DFT results

zinc-blende InAs [F-43m], -0.75% uniaxial strain along [111] by LDA → strain energy per atom 0.464 meV atom⁻¹, longitudinal stress in uniaxial tension (+) or compression (−) -0.673 GPa
ScYN2 [P4/mmm], -4.5% axial strain along [100] at fixed cross-section by PBEsol → calculated E_g 0.00 eV
Cr3TiN2 [Imm2] by r2SCAN → volume per atom 9.9 Å3/atom
ordered Sn0.5Ge0.25Si0.25 [Pmm2] by GFN1-xTB (tight binding) → volume per atom 27.6 Å3/atom
SnZrS4 [P2/m], [001] axis strained uniaxially by +2% by LDA (remark: without LO-TO splitting) → highest phonon wavenumber at q = 0 (without LO–TO splitting) 330 cm⁻¹
fcc iridium by rSCAN → volume per atom 14.3 Å3/atom; vs measured: volume 14.15 Å³/atom (diffraction)
ordered Cd0.5Zn0.5Te [R3m] by HSE06@PBE → calculated direct band gap 1.328 eV
Fe7Cr5Y [Imm2] by PBEsol → mean density of states in a window of roughly ±0.4 eV centred on E_F 1.185 states/eV per atom, spin polarisation of the electronic states near the Fermi level -4.89 %, largest on-site spin moment 1.627 Bohr magnetons
B3 aluminium antimonide by PBE0 → calculated E_g 2.48 eV; vs measured: band gap 1.62 eV (zincblende)
As4O3S3 [C2] by PBE+D3(BJ) → incompressibility 18 GPa
BiPb2ScO6 [Amm2] by HSE06 → calculated E_g 0.64 eV
AlYLa2O6 [P4/mmm] by HSE06 → calculated direct band gap 3.301 eV
AlB3N3P [Pmm2] by LDA (remark: doubtful: it includes the strain energy of another functional's geometry) → formation energy -0.41 eV/atom
ordered Hf0.8Zr0.2N [R-3m], [11-20] axis strained uniaxially by +0.5% by PBEsol → volume per atom 11.4 Å3/atom
In5AlP6 [P3m1] by PET-MAD-S 1.6 (machine-learned potential) → polycrystalline shear modulus in the Voigt-Reuss-Hill approximation 32.57 GPa, VRH-averaged elastic modulus E 84.17 GPa, elastic constant C11 113.5 GPa, elastic constant C12 51.08 GPa, elastic constant C13 34.87 GPa, elastic constant C33 138.8 GPa
MgZn3O4 [Amm2], -3% uniaxial strain along [010] by PBE (remark: doubtful) → static dielectric constant ε_0 8.6
Ni3Pt2Fe [P4/mmm] by PBEsol → unit-cell parameter a 2.635 angstrom, unit cell dimension c 10.58 angstrom, D_calc 14.06 g/cm^3, mean nearest-neighbor separation 2.534 angstrom, shortest center-to-vertex distance in the Pt coordination polyhedron 2.601 angstrom, maximum distance from Pt to its first-shell neighbors 2.635 angstrom
ScSbSe2Te, sheet, in-plane ε_xx = ε_yy = +0.5% by PBEsol → strain energy per atom 0.382 meV atom⁻¹, mean in-plane stress (σ_xx + σ_yy)/2 (negative in compression) 0.440 N/m
ZrMo2N3 [P-3m1] by PBE → volume per atom 10.7 Å3/atom
PtVTe4 [P2/m], at 6 gigapascals by SCAN → mean density of states in a window of roughly ±0.2 eV centred on E_F 0.377 states/eV per atom, spin polarisation of the electronic states near the Fermi level 18.19 %, largest on-site spin moment 1.887 Bohr magnetons
ReMoS4 [Cm], [010] axis strained uniaxially by +1.2% by PBE+D3(BJ) → unit-cell parameter a 12.10 angstrom, lattice parameter b 3.156 angstrom, unit cell dimension c 5.446 angstrom, D_calc 6.630 g/cm^3, mean nearest-neighbor separation 2.386 angstrom, shortest center-to-vertex distance in the S coordination polyhedron 2.367 angstrom
ordered Ta0.25Nb0.75N [C2], strained +2.25% in shear between [100] and [001] by LDA (remark: doubtful: the k-points may have missed a band edge, or a crossing of bands) → electron band mass 0.50 m_0
Ga2LuYO6 [I-42m], at 5 gigapascals by PBE → calculated E_g 3.69 eV
Sc2SSeTe, sheet by r2SCAN (remark: doubtful) → EA 4.57 eV
Ge2SSe, sheet, +2% uniaxial strain along a shortest lattice vector by HSE06 → ionization potential 4.70 eV
Hf3TiN4 [P21/m], +2.4% biaxial strain in the (100) plane by PBE → mean density of states in a window of roughly ±0.4 eV centred on E_F 0.329 states/eV per atom
TaSi4C3Ge2 [P3m1] by rVV10 → volume per atom 14.7 Å3/atom
Co [Im-3m] by PET-OMat-S (machine-learned potential) → volume per atom 11.0 Å3/atom; vs measured: Co (Fm-3m): volume 11.17 Å³/atom (diffraction)
Pb2CGe [P3m1] by MACE-MPA-0 (machine-learned potential) → volume per atom 25.0 Å3/atom
ordered Sn0.25Ge0.75O2 [Cmmm] by HSE06@PBE → calculated E_g 2.98 eV
LaTbTe6, sheet, in-plane ε_xx = ε_yy = -0.8% by r2SCAN (remark: doubtful) → work function Φ 4.90 eV
MgCdZn4O6 [P3m1], +1.5% uniaxial strain along [1-100] by HSE06@PBE → calculated direct band gap 1.784 eV